Simulation summary

Within MACE-MPA-0 (machine-learned potential), zinc-blende ZnO is found to have an incompressibility of 129 GPa. In the lab, ZnO (zincite, P63mc) shows a bulk modulus of 139.4 GPa (polycrystal, 298 K, adiabatic, 99% dense, ultrasonic interferometry). Within DFT (PBE), trigonal InBNP (P3m1) is found to have an E_form of -0.1 eV per atom. FeIn2S4 (Fd-3m) was studied in DFT (PBEsol), where its average DOS within approximately ±0.4 eV of the Fermi level equals 0.378 states/eV per atom, its spin polarisation near the Fermi level equals -90.87 % and its largest on-site spin moment equals 3.054 Bohr magnetons. β-cuprous chloride ((0001)-plane biaxial strain: +1.5%) was studied in GFN1-xTB (tight binding), where its total energy per atom referenced to zero strain equals 2.150 meV per atom and its mean in-plane stress (negative in compression) equals 1.113 GPa. HfZrGe2Se8 (C222) was studied in DFT (r2SCAN), where its D_calc equals 5.263 g/cm³, its ⟨d_NN⟩ equals 2.553 angstrom, its lattice parameter a equals 7.310 angstrom, its lattice parameter b equals 12.36 angstrom, its lattice constant c equals 7.310 angstrom and its average distance from the Ge site to its 6 nearest neighbors equals 2.579 angstrom. tetragonal Fe2CoPd (P4/mmm) ((001)-plane biaxial strain: -3.6%) was studied in SCAN, where its net spin moment equals 2.0 μ_B/atom. trigonal Cu6TeSe5 (P3m1) ((0001)-plane biaxial strain: -1%) was studied in DFT (PBE) (remark: doubtful: the k-mesh, or the interpolation on it, may be too coarse), where its average DOS within approximately ±0.4 eV of the Fermi level equals 0.354 states/eV per atom. monoclinic Pb4Zn2SeTe5 (Pm) (+1% uniaxial deformation along [100]) was studied in DFT (PBE), where its lattice parameter a equals 7.857 angstrom, its lattice parameter b equals 4.458 angstrom, its lattice constant c equals 12.28 angstrom, its D_calc equals 6.675 g/cm³, its ⟨d_NN⟩ equals 2.850 angstrom and its shortest Se–X distance (X in the first shell) equals 2.929 angstrom. Within PET-MAD-S 1.6 (machine-learned potential), delafossite copper indium oxide is found to have an average volume per atom of 14 Å³ per atom. Experimentally, it has a volume of 13.60 Å³/atom (diffraction). hexagonal LaTiAl4 (P6/mmm) (+1.5% uniaxial deformation along [11-20]) was studied in DFT (PBEsol), where its lowest ω_opt(Γ) (< 0 if imaginary) equals 120.8 1/cm. A sheet of gold monochloride was studied in PBE+D3, where its calculated electronic band gap equals 2.2 eV. Within DFT (r2SCAN), wurtzite GaP (P63mc) (+2% biaxial strain in the (10-10) plane) is found to have an average volume per atom of 21 Å³ per atom. Measurements on unstrained GaP (F-43m) find a volume of 20.24 Å³/atom (diffraction). Within DFT (PBE), Pb2CGe (P-4m2) (+1.5% shear strain between [001] and [100]) is found to have a ⟨d_NN⟩ of 2.484 angstrom, a shortest C–X distance (X in the first shell) of 2.401 angstrom and a longest C–neighbour distance in the first coordination sphere of 2.410 angstrom. rhombohedral CdScInO4 (R3m) (+1.5% uniaxial deformation along [0001]) was studied in RPBE, where its hole conductivity effective mass (directional harmonic mean) equals 2.344 m_e. Within GFN1-xTB (tight binding), hexagonal-diamond germanium ((0001)-plane biaxial strain: +2.4%) is found to have a lowest ω_opt(Γ) (< 0 if imaginary) of 49.90 1/cm. Within LAK, Ge2Sb2Te5 (Cm) (remark: doubtful: it includes the strain energy of another functional's geometry) is found to have an E_form of 0.1 eV per atom. In experiments on Ge2Sb2Te5 (layered tetradymite-like, P-3m1), the formation enthalpy is -96.16 kJ/mol (298 K, silver-saturated, extrapolated from 455-505 K, EMF of galvanic cells).